DFT results

With DFT (r2SCAN), we obtain for Mg2Cd4S3Se3 (space group P2/m) a calculated widest gap in the density of states around E_F of 0.418 eV and a calculated HOMO-LUMO gap of 0.418 eV.

In experiments on undoped B3Si (Imma), the band gap is 2.0 eV (diffuse reflectance). Calculations on vanadium at the silicon position (site 1 of 2) in beta-B3Si (sublattice concentration 1/8) with DFT (r2SCAN) yield a calculated widest gap in the density of states around E_F of 0.565 eV and a calculated HOMO-LUMO gap of 0.565 eV.

Experiment gives undoped Hg2GeTe4 (I-4) a band gap of 0.4 eV (polycrystal, Goldsmid-Sharp estimate from the measured Seebeck maximum). Calculations on the point defect Ag_Hg (site 2 of 2) in Hg2GeTe4 (space group I-4, tetragonal) (sublattice concentration 1/10) with DFT (r2SCAN) yield a calculated widest gap in the density of states around E_F of 0.424 eV and a calculated HOMO-LUMO gap of 0.000 eV.

Calculations on Ba2ZnO3 (space group C2/c, monoclinic) with PBE0-1/3 yield a calculated widest gap in the density of states around E_F of 5.984 eV and a calculated HOMO-LUMO gap of 5.984 eV.

With hybrid DFT (HSE06), we obtain for the point defect In_Pb (site 1 of 2) in PbCdSe2 (space group C2/m, monoclinic) (sublattice concentration 1/12) a calculated widest gap in the density of states around E_F of 0.597 eV and a calculated HOMO-LUMO gap of 0.000 eV.

Calculations on the point defect Ga_Zn (site 1 of 2) in MgHg3Zn2S6 (space group Cm, monoclinic) (sublattice concentration 1/6) with DFT (PBEsol) yield a calculated widest gap in the density of states around E_F of 0.580 eV and a calculated HOMO-LUMO gap of 0.000 eV.

With DFT (PBEsol), we obtain for the point defect Co_Ge in thortveitite-type Sc2Ge2O7 (sublattice concentration 1/8) (remark: doubtful) a calculated widest gap in the density of states around E_F of 1.670 eV.

Experiment gives CdGeP2 (I-42d) a band gap of 1.72 eV. Calculations on chalcopyrite CdGeP2 (space group I-42d, tetragonal) with HISS yield a calculated widest gap in the density of states around E_F of 2.247 eV and a calculated HOMO-LUMO gap of 2.247 eV.

With SOGGA, we obtain for InGa2PAs2 (space group Cm, monoclinic) a calculated widest gap in the density of states around E_F of 0.334 eV and a calculated HOMO-LUMO gap of 0.334 eV.

Calculations on TiSn4S10 (space group P-3m1) with r2SCAN+D3(BJ) yield a calculated widest gap in the density of states around E_F of 0.766 eV and a calculated HOMO-LUMO gap of 0.766 eV.

As measured, undoped LaTaN2O (perovskite) has an optical gap of 2.0 eV (powder, from absorption onset wavelength, diffuse reflectance). With DD-r2SCANH, we obtain for a neutral Ta vacancy in LaTaN2O (space group Pmc21) (40-atom cell) (remark: doubtful: the run may have ended in a false, metastable or unconverged electronic or spin state) a calculated widest gap in the density of states around E_F of 0.540 eV, a calculated HOMO-LUMO gap of 0.540 eV, a total spin moment m_s of the cell of 1 μB and a maximum local spin moment of 0.779 μB.

With hybrid DFT (HSE06), we obtain for Sb substituting for Ge in SnGe2SiO8 (space group P2/m) (1 in 8) a calculated widest gap in the density of states around E_F of 3.253 eV and a calculated HOMO-LUMO gap of 0.000 eV.